cubic Mg2Ge, (111)-oriented surface, 3.7 Å thin film by PBEsol+D3(BJ) => E_vac − E_CBM 2.4 eV
W3GeSi5 (Fmm2, #42), substitutional Bi impurity at the Si site (BiSi) (next to 3 Ge, 2 Si and 5 W), sublattice concentration 1/15 by PBE => a-axis lattice constant 4.652 Å, cell length b 13.95 Å, lattice constant c 8.070 Å, mean distance between the dopant and its 10 nearest neighbours 2.772 Å, relative change in mean atomic volume 3.958 %
HfZrO4 (Pc, #7), (010)-oriented surface, 5.0 Å thin film by PBEsol => IP 7.3 eV
B20 NiSi (P213) by AM05 => average volume per atom 11 Å³ per atom [measured: NiSi (Pnma): volume 12.15 Å³/atom (diffraction)]
Pb4SnS2Te3 (R-3m), (11-20) surface, 8.8 Å film by r²SCAN => mean NN distance 2.870 Å, geometric slab thickness excluding atomic radii 7.283 Å, closest atom–atom distance 2.611 Å
HfWO4 (Cmmm, #65), (010)-oriented surface, 3.5 Å thin film by LDA (remark: doubtful: it includes the strain energy of another functional's geometry) => E_surf 1.5 J/m²
lautite (CuAsS) (Pnma, #62) by LDA => average volume per atom 18 Å³ per atom [measured: volume 19.35 Å³/atom (298 K, diffraction)]
ZrO2 (P42/nmc), (100) surface, 5.4 Å film by PBE => E_vac − E_CBM 2.3 eV [measured: ZrO2 (phase not stated): electron affinity 2.4 eV]
TaMoC2 (P-6m2), neutral Mo vacancy, 36-atom cell, from the pure elements by r²SCAN => energy of formation 5.7 eV
Na2Cu4S3 (C2/m, #12), neutral S vacancy (VS) (site 3 of 3), pure-element reservoirs, 36-atom supercell by PET-OMAD-S+D3(BJ) (machine-learned potential) => energy of formation 3.1 eV
HfO2, (100) film, about 12 Å thick, with S for the outermost O by LDA => E_vac − E_CBM 5.3 eV
HfTaNbC3 (P3m1, #156) by PBEsol => mean density of states in a window of roughly ±0.4 eV centred on EF 0.294 states/eV per atom